{"compound": "CaMg2Sb2", "space_group": "P-3m1", "system": "+1.2% uniaxial strain along [1-100]", "method": "MACE-MPA-0+D3(BJ) (machine-learned potential)", "volume [Å³/atom]": 27.7, "lab value": "unstrained CaMg2Sb2 (P-3m1): volume 28.51 Å³/atom (diffraction)"}
{"compound": "trigonal ZrTe2", "space_group": "P-3m1", "system": "at a pressure of 2 GPa", "method": "DFT-LDA", "volume [Å³/atom]": 26.5}
{"compound": "NbSe2", "system": "sheet, -1% uniaxial strain along a shortest lattice vector", "method": "SCAN", "work function [eV]": 5.65}
{"compound": "trigonal GaSbBN3", "space_group": "P3m1", "method": "DFT (PBE)", "density [g/cm³]": 6.074, "mean distance to the nearest neighbour [Å]": 1.814, "lattice constant a [Å]": 3.023, "lattice constant c [Å]": 8.438, "mean distance from the Sb site to its 4 nearest neighbours [Å]": 2.253}
{"compound": "orthorhombic InAlPSb", "space_group": "Pmm2", "system": "+1.2% axial strain in the [001] direction", "method": "GW (G₀W₀@PBE)", "theoretical band gap [eV]": 0.62}
{"compound": "trigonal MgCdZnO3", "space_group": "P-3m1", "system": "(11-20) biaxial strain, ε = -2%", "method": "SevenNet-l3i5 (machine-learned potential)", "energy relative to the unstrained cell [meV/atom]": 6.980, "mean in-plane stress, positive in tension [GPa]": -5.117}
{"compound": "tetragonal Mg5Zn2O7", "space_group": "I4/mmm", "system": "-1.2% axial strain in the [001] direction", "method": "DFT (PBEsol)", "theoretical smallest direct gap [eV]": 3.197}
{"compound": "K2AgCoF6", "space_group": "Fm-3m", "method": "DFT (PBEsol)", "volume [Å³/atom]": 14.8}
{"compound": "rhombohedral ScAlO3", "space_group": "R3", "method": "DFT (PBEsol)", "theoretical band gap [eV]": 4.41}
{"compound": "tetragonal PbCdS2", "space_group": "I4/mcm", "method": "PET-OMAD-S (machine-learned potential)", "energy of formation [eV/atom]": -0.47}
{"compound": "monoclinic Zn4SSe2Te", "space_group": "C2/m", "method": "RPBE", "density of states within about 0.2 eV of the Fermi level [states/eV per atom]": 0.119}
{"compound": "HfTi3Si4", "space_group": "Pm", "system": "+2% biaxial strain in the (001) plane", "method": "r2SCAN meta-GGA", "lattice constant a [Å]": 5.161, "lattice constant b [Å]": 3.740, "lattice constant c [Å]": 6.509, "density [g/cm³]": 5.743, "mean distance to the nearest neighbour [Å]": 2.528, "shortest distance from Ti to its first shell of neighbours [Å]": 2.581}
{"compound": "monoclinic HfTiSiGe", "space_group": "Pm", "method": "DFT (PBE)", "density of states within about 0.2 eV of the Fermi level [states/eV per atom]": 0.246}
{"compound": "rhombohedral SnGeBi2Te5", "space_group": "R3m", "method": "rev-vdW-DF2", "volume [Å³/atom]": 33.1}
{"compound": "tetragonal Pb2Pd", "space_group": "I4/mmm", "method": "rev-vdW-DF2", "remark": "without LO-TO splitting", "top optical phonon [cm-1]": 105}
{"compound": "monoclinic WReS4", "space_group": "P2_1/m", "system": "at a pressure of 6 GPa", "method": "PBE+D3(BJ)", "volume [Å³/atom]": 16.2}
{"compound": "trigonal ordered Hg0.5Zn0.5Se", "space_group": "P3m1", "system": "(10-10)-plane biaxial strain: +1.6%, cell clamped out of plane", "method": "AM05", "remark": "doubtful: the gap is so narrow that the bands may be crossed or inverted", "theoretical band gap [eV]": 0.02}
{"compound": "hexagonal Ti3Co3Ge2Si", "space_group": "P-62m", "method": "DFT-LDA", "remark": "doubtful: it includes the strain energy of another functional's geometry", "energy of formation [eV/atom]": -0.69}
{"compound": "orthorhombic NbAl", "space_group": "Cmmm", "method": "DFT (PBEsol)", "volume [Å³/atom]": 16.5}
{"compound": "cubic double perovskite Ba2MgWO6", "method": "DFT (PBEsol)", "volume [Å³/atom]": 13.2, "lab value": "volume 13.32 Å³/atom (diffraction)"}
{"compound": "trigonal ordered WS1.5Se0.5", "space_group": "P3m1", "system": "(0001) biaxial strain, ε = +1%", "method": "PBE+D3(BJ)", "lowest optical phonon at the zone centre (negative if imaginary) [cm⁻¹]": 27.85}
{"compound": "monoclinic In2GaAlP4", "space_group": "Pm", "method": "DFT (PBEsol)", "volume [Å³/atom]": 22.6}
{"compound": "ordered GaSe0.5S0.5", "system": "2D sheet", "method": "DFT (PBEsol)", "remark": "doubtful", "electron affinity [eV]": 3.83}
{"compound": "rhombohedral ordered InP0.5As0.5", "space_group": "R3m", "method": "GFN1-xTB (tight binding)", "remark": "without LO-TO splitting", "top optical phonon [cm-1]": 327}
{"compound": "hexagonal RhSn", "space_group": "P6_3/mmc", "method": "DFT (PBE)", "volume [Å³/atom]": 20.2, "lab value": "RhSn (P213): volume 16.90 Å³/atom (diffraction)"}
{"compound": "monoclinic Nb6C5", "system": "-1.2% axial strain in the [100] direction", "method": "PET-OMat-S (machine-learned potential)", "volume [Å³/atom]": 12.4, "lab value": "unstrained Nb6C5 (C2/m): volume 12.00 Å³/atom (diffraction)"}
{"compound": "LiCa3MgB3N6", "space_group": "R-3m", "system": "+2.4% biaxial strain in the (0001) plane", "method": "DFT (PBEsol)", "theoretical band gap [eV]": 1.98}
{"compound": "rhombohedral In5Au2Sb7", "space_group": "R3m", "method": "DFT (PBEsol)", "density [g/cm³]": 6.634, "mean distance to the nearest neighbour [Å]": 2.755, "lattice constant a [Å]": 4.550, "lattice constant c [Å]": 76.25, "mean distance from the Au site to its 4 nearest neighbours [Å]": 2.676}
{"compound": "LiTaO3", "space_group": "P4/mbm", "method": "SevenNet-l3i5 (machine-learned potential)", "energy relative to the Pnma structure [meV/atom]": -18.42}
{"compound": "AgHF2", "space_group": "R-3m", "system": "at 8 GPa", "method": "GW (G₀W₀@PBE)", "theoretical band gap [eV]": 3.41}
{"compound": "Ge2Si", "space_group": "Pm", "method": "r2SCAN meta-GGA", "shortest distance from Si to another atom [Å]": 2.354}
{"compound": "monoclinic PdBi2S6", "space_group": "C2/m", "method": "rev-vdW-DF2", "remark": "doubtful: the gap is so narrow that the bands may be crossed or inverted", "theoretical band gap [eV]": 0.05}